HSE06 predicts that AlAuB₄ (space group P6/mmm) (under 3 GPa pressure) has a calculated electronic band gap of 0.00 eV.

HSE06 gives AgAlSiTe₄ (space group I-4) (+2.4% uniaxial deformation along [001], cell otherwise fixed) a calculated electronic band gap of 2.04 eV.

r2SCAN gives LiLa₂AuO₂Te₂ (space group P-4m2) (at the lattice parameters of LiLa₂AuO₂Se₂) a calculated electronic band gap of 1.68 eV.

N12-SX gives LiTaO3 (space group Cmmm) a calculated electronic band gap of 4.06 eV. In the lab, LiTaO3 (R3c) shows a band gap of 4.7 eV.

HSE06 predicts that Pb₂HgSnTeSe₃ (space group Pm) has a calculated electronic band gap of 0.00 eV.

PBEsol predicts that wurtzite AlAs (space group P63mc) (+1% uniaxial strain along [0001]) has a calculated electronic band gap of 1.54 eV. In the lab, unstrained AlAs (cubic, F-43m) shows a band gap of 2.16 eV (indirect).

WC gives Pt₅GaAs (space group P4/mmm) a calculated electronic band gap of 0.00 eV.

GAM predicts that Ti3Si5Ge (space group C2) has a calculated electronic band gap of 0.00 eV.

r2SCAN gives D019 Fe₃Ge (uniaxial strain ε = +2.4% along [0001]) a calculated electronic band gap of 0.00 eV.

TASK predicts that GeSeTe (space group P1) has a calculated electronic band gap of 0.66 eV.

HSE06 predicts that Li₂BaSnSTeSe₂ (space group Cm) has a calculated electronic band gap of 2.31 eV.

rev-vdW-DF2 predicts that CH₅NSe₂ (space group Pc) (under 4 GPa pressure) has a calculated electronic band gap of 0.66 eV.

PBEsol0 gives BiN₂F₅ (space group Immm) (+3% biaxial (100) strain at constant perpendicular cell length) a calculated electronic band gap of 5.17 eV.

optB88-vdW predicts that indium fluoride (space group R-3c) (+1.5% biaxial (0001) strain at constant perpendicular cell length) has a calculated electronic band gap of 3.85 eV. In experiments on unstrained InF3 (R-3c), the band gap is 8.2 eV.

MVS gives HfSnS₄ (space group C2/m) a calculated electronic band gap of 0.97 eV.

HSE06 predicts that PtAg2Sn4 (space group C2/m) has a calculated electronic band gap of 0.00 eV.

PBEsol+DMFT predicts that titanium monotelluride (space group I4₁md) (at the lattice parameters of HfTe) has a calculated electronic band gap of 0.00 eV.

N12 predicts that In₂B₃N₄As (space group Imm2) (+4.5% biaxial (001) strain at constant perpendicular cell length) has a calculated electronic band gap of 0.00 eV.

r2SCAN gives ZnCdGe₂As₄ (space group P1) a calculated electronic band gap of 0.31 eV.

optB88-vdW gives bismuth iridate (space group Fd-3m) a calculated electronic band gap of 0.00 eV. As measured, it has a band gap of 0 eV (a metal, no gap).

GW (G0W0@r2SCAN) gives C₄H₁₀N₁₂O₈ (space group C2/c) (under 6 GPa pressure) a calculated electronic band gap of 5.61 eV.

AM05 predicts that LaCuO3 (space group R-3c) has a calculated electronic band gap of 0.00 eV.

HSE06+D3 gives C₁₄H₁₄Cl₂N₂O₄Pt (space group C2/c) (under 1.5 GPa pressure) a calculated electronic band gap of 3.34 eV.

LDA predicts that InB₅P₃Sb₃ (space group P3m1) has a calculated electronic band gap of 0.00 eV.